Simulation summary

1. SrCa3Zn2P4 (space group Amm2): PBE+D3(BJ) formation energy -0.82 eV per atom
2. Hf₂ZrCN₂ (space group C2/m), chemically ordered, C2/m: DFT-LDA density of states within about 0.4 eV of the Fermi level 0.247 states/eV per atom
3. ScCu2InO4 (space group P-3m1): r2SCAN meta-GGA calculated band gap 1.05 eV
4. RuCoPdNi (space group Pmmm), (001) biaxial strain, ε = +3%: DFT (PBEsol) net magnetic moment 1.07 μB per atom
5. Ta2WCo9 (space group R3m): EAM (force field) volume 12.2 Å³ per atom
6. KLaTi2O6 (space group I-42m), -1.5% biaxial strain in the (001) plane: DFT (PBEsol) energy relative to the unstrained cell 5.745 meV/atom, mean in-plane stress, positive in tension -5.311 GPa
7. ordered W₀.₇₅Mo₀.₂₅O₃ (space group Pmm2), uniaxially strained by +2.4% along [010]: PBE0@PBE calculated smallest direct gap 2.576 eV
8. carborundum (space group P6̄m2): DFT-LDA formation energy 0.99 eV per atom [observed: SiC (phase not stated): formation enthalpy -65.3 kJ/mol (298 K, marked uncertain)]
9. ordered Sn₀.₅Ge₀.₅Se (space group Cm): rSCAN formation energy -0.29 eV per atom
10. NbW₂Mo₃ (space group C2/m): r2SCAN meta-GGA shortest distance from W to its first shell of neighbours 2.741 Å, longest distance from W to its first shell of neighbours 2.769 Å
11. sodium metaniobate (space group R3m): PW91 volume 12.7 Å³ per atom [observed: NaNbO3 (Pbcm): volume 11.88 Å³/atom (diffraction)]
12. SiO2 (space group P6422), +1.2% uniaxial strain along [1-100]: DFT (PBE) energy relative to the unstrained cell 0.802 meV/atom, uniaxial stress, positive in tension 1.556 GPa
13. ThMn₂Si₂ (space group I4/mmm): PET-OMat-S (machine-learned potential) (remark: not the ground state; without LO-TO splitting) highest zone-center phonon frequency 374 cm⁻¹
14. ordered InAs₀.₅Sb₀.₅ (space group P3m1): PET-OMAD-S (machine-learned potential) formation energy -0.12 eV per atom
15. epsilon-Cu₃Sn (space group Pmmn), uniaxially strained by -1% along [001]: DFT (PBEsol) density of states within about 0.2 eV of the Fermi level 0.266 states/eV per atom, energy relative to the unstrained cell 0.458 meV/atom, uniaxial stress, positive in tension -0.974 GPa
16. MnPbSTe (space group R3m): MACE-MPA-0 (machine-learned potential) (remark: not the ground state; doubtful: it relaxed to a cell whose proportions differ from the given one's by over 8%) formation energy -0.32 eV per atom
17. W₃VS₈ (space group Pmm2): DFT (PBE) density of states within about 0.4 eV of the Fermi level 0.233 states/eV per atom
18. ordered TiSi₀.₅Ge₁.₅ (space group C222), (001) biaxial strain, ε = -1%: DFT (PBE) (remark: doubtful: the average over energy may be far from the value at the Fermi level itself, and can even change the other way) density of states within about 0.4 eV of the Fermi level 0.354 states/eV per atom
19. Ni₃Fe (space group R3̄m): WC density of states within about 0.2 eV of the Fermi level 1.159 states/eV per atom, mean Fermi velocity 2.777 10⁵ m/s, spin polarisation near the Fermi level -69.03 %, largest spin moment on one atom 2.507 μB [observed: Ni3Fe (Pm-3m): ordered moment 2.75 μB (for Fe, neutron diffraction)]
20. Cd₂AsF (space group R3̄m), under an applied pressure of 10 GPa: DFT (PBEsol) volume 15.6 Å³ per atom
21. BaSrZr2O6 (space group P4/mmm), +1.6% uniaxial strain along [001]: DFT (PBEsol) volume 14.5 Å³ per atom
22. CoNiIn₂ (space group P4/mmm), -2.4% (001) biaxial strain, out-of-plane dimension fixed: DFT (PBEsol) net magnetic moment 0.14 μB per atom
23. ordered Ge₀.₅Sn₂.₅N₄ (space group Pm): HSE06@PBE calculated smallest direct gap 1.178 eV
24. trimanganese tellurate (space group R3̄): DFT (PBE) (remark: not the ground state) net magnetic moment 1.50 μB per atom